Calculated properties

Task: estimate the DFT-PBEsol result for Cs2CdMgI2Br4 [I4/mmm].
Answer: average electron effective mass 0.19 mₑ

Task: estimate the DFT-HSE06 result for Ta2SiC [Imm2] (on the lattice of W2SiC).
Answer: lowest zone-center optical phonon frequency (negative if imaginary) 120.8 1/cm

Task: estimate the DFT-r2SCAN result for Rh2O3(II)-type In2O3 (-1.5% uniaxial deformation along [010]).
Answer: lowest zone-center optical phonon frequency (negative if imaginary) 94.77 1/cm, ⟨ε∞⟩ 4.654 and long-wavelength refractive index n∞ averaged over polarisation directions 2.157
Measurements on unstrained In2O3 (Ia-3) find an electronic permittivity of 4.08 (single crystal) and a refractive index of 2.1.

Task: estimate the MACE-MPA-0 (machine-learned potential) result for TaMn4Ru [F-43m] (+2% (111) biaxial strain).
Answer: E(ε) − E(0) 7.800 meV atom⁻¹ and mean in-plane normal stress in the tension-positive convention 5.429 GPa

Q: What does DFT-r2SCAN give for In4Sb3Bi [P-43m]?
A: The lowest zone-center optical phonon frequency (negative if imaginary) is 33.71 1/cm.

Q: What does r2SCAN+rVV10 give for Hf2SnPtTe8 [P3m1]?
A: The near-Fermi-level density of states (DOS, window half-width ≈ 0.4 eV) is 0.271 states/eV per atom.

Q: What does PET-MAD-S 1.6+D3(BJ) (machine-learned potential) give for CaMgBiI [R-3m]?
A: The lowest zone-center optical phonon frequency (negative if imaginary) is 33.39 1/cm.

Task: estimate the DFT-HSE06 result for GaPbIO6 [P312].
Answer: computed band-gap energy 3.1 eV

Q: What does PET-OMAD-S (machine-learned potential) give for CrB-type YSi [Cmcm]?
A: The volume is 21 Å³/atom.

Q: What does PET-MAD-S 1.6 (machine-learned potential) give for Au [Fm-3m] (+3% uniaxial deformation along [001])?
A: The volume is 18 Å³/atom.
Experimentally, unstrained Au (Fm-3m) has a volume of 16.88 Å³/atom (293 K, diffraction).

Task: estimate the DFT-r2SCAN result for half-Heusler TiPtGe (+1.6% (001) biaxial strain).
Answer: calculated density 9.825 g/cm³, ⟨dNN⟩ 2.588 Å, shortest Pt nearest-neighbour distance 2.588 Å, longest Pt–neighbour distance in the first coordination sphere 2.588 Å and (001) out-of-plane strain -1.875 %

Task: estimate the DFT-HSE06 result for Hf4Ta2Nb2Si3Ge [C2].
Answer: computed band-gap energy 0.0 eV

Task: estimate the DFT-r2SCAN result for K2Li4BiSb [Pmm2].
Answer: lowest zone-center optical phonon frequency (negative if imaginary) 65.07 1/cm

Task: estimate the DFT-PBEsol result for RaPbSe2 [R-3m] (remark: without LO-TO splitting).
Answer: highest phonon wavenumber at q = 0 (without LO–TO splitting) 138 1/cm

Task: estimate the TM result for Ru3PdAl4 [Pmmm] (remark: doubtful: it includes the strain energy of another functional's geometry).
Answer: formation energy per atom -0.8 eV atom⁻¹

Task: estimate the DFT-r2SCAN result for fcc Ir.
Answer: volume 14 Å³/atom
Experiment gives it a volume of 14.15 Å³/atom (diffraction).

Q: What does rSCAN give for Rh2CuGa [Fm-3m] (remark: doubtful: it includes the strain energy of another functional's geometry)?
A: The formation energy per atom is -0.4 eV atom⁻¹.

Q: What does DFT-PBEsol give for La2Lu2S4TeSe [C2]?
A: The computed band-gap energy is 1.8 eV.

Q: What does rev-vdW-DF2 give for Sc3C2 [P-3m1] (remark: without LO-TO splitting)?
A: The highest phonon wavenumber at q = 0 (without LO–TO splitting) is 589 1/cm.

Task: estimate the HSE06+D3(BJ) result for Zr2SiAsTe2 [P-4m2] (remark: without LO-TO splitting).
Answer: highest phonon wavenumber at q = 0 (without LO–TO splitting) 361 1/cm

Q: What does SevenNet-0+D3(BJ) (machine-learned potential) give for SiO2 [C2] (-1.6% (010) biaxial strain)?
A: The volume is 15 Å³/atom.
Experimentally, unstrained SiO2 (P3221) has a volume of 12.58 Å³/atom (298 K, diffraction).

Task: estimate the DFT (LDA) result for L10 NiPt.
Answer: computed band-gap energy 0.0 eV
Experimentally, Pt0.5Ni0.5 (alloy, disordered fcc, Fm-3m) has a band gap of 0 eV (a metal, no gap).

Task: estimate the r2SCAN0 result for GaAl2N3 [P3m1] (at 3 GPa).
Answer: computed smallest direct gap 5.526 eV
Measurements on GaAl2N3 (alloy, P63mc) find a band gap of 4.87 eV (film, optical transmittance and reflectance).

Task: estimate the DFT-HSE06 result for ZnV2Ga4 [I4/mmm] (remark: without LO-TO splitting).
Answer: highest phonon wavenumber at q = 0 (without LO–TO splitting) 311 1/cm

Q: What does DFT-r2SCAN give for HfWO4 [I41md]?
A: The computed band-gap energy is 0.0 eV.

Task: estimate the DFT-PBEsol result for HfTaZn2 [P4/mmm].
Answer: near-Fermi-level density of states (DOS, window half-width ≈ 0.2 eV) 0.631 states/eV per atom, avg. Fermi velocity vF 4.242 10⁵ m/s, G_VRH 63.16 GPa, Hill Young's modulus EH 165.3 GPa, elastic constant C11 208.4 GPa and elastic constant C12 118.3 GPa

Task: estimate the r2SCAN+rVV10 result for Hf3TiCN2 [I4mm].
Answer: near-Fermi-level density of states (DOS, window half-width ≈ 0.2 eV) 0.475 states/eV per atom

Task: estimate the DFT-PBEsol result for Ru2CoAl4 [R-3m] (+1% uniaxial deformation along [11-20]).
Answer: lowest zone-center optical phonon frequency (negative if imaginary) 99.88 1/cm

Task: estimate the DFT-HSE06 result for MgHg2Zn3Te6 [P3m1].
Answer: computed smallest direct gap 1.143 eV

Task: estimate the DFT-PBEsol result for In2Al5As7 [R3m].
Answer: vt (polycrystal) 2.839 km s⁻¹ and Debye temperature ΘD from the average sound velocity 325.1 K

Q: What does PBEsol+U+SOC give for normal spinel Zn2SnO4 [Fd-3m] (using the Zn2PbO4 cell parameters) (remark: without LO-TO splitting)?
A: The highest phonon wavenumber at q = 0 (without LO–TO splitting) is 634 1/cm.
When unstrained Zn2SnO4 (inverse spinel, Fd-3m) is measured, the highest zone-centre phonon is 667 cm⁻¹ (ceramic, 300 K, Raman spectroscopy).

Q: What does DFT-PBEsol give for Ca2RuIrGaSi [Pmm2]?
A: The near-Fermi-level density of states (DOS, window half-width ≈ 0.4 eV) is 0.397 states/eV per atom, the frequency of the highest optical mode at Γ in the computed cell is 385.4 1/cm and the enthalpy of mixing ΔH_mix from the P4mm end members Ca2Ir2GaSi and Ca2Ru2GaSi is -23.45 meV atom⁻¹.